Computed values

spinel cadmium indium selenide by PET-OMat-S (machine-learned potential) -> bulk modulus 51 GPa
zirconium orthogermanate (I-4m2, No. 119) by rigid-ion Morse (force field) (remark: doubtful: it relaxed to a cell whose proportions differ from the given one's by over 8%) -> bulk modulus 217 GPa; vs expt.: ZrGeO4 (I41/a): bulk modulus = 238 GPa (high-pressure angle-dispersive powder X-ray diffraction)
Ca2ZrRuO6 (C2/m) by SevenNet-0 (machine-learned potential) -> bulk modulus 155 GPa
InBPAs (Pmm2, No. 25) by PET-OMat-S (machine-learned potential) -> bulk modulus 81 GPa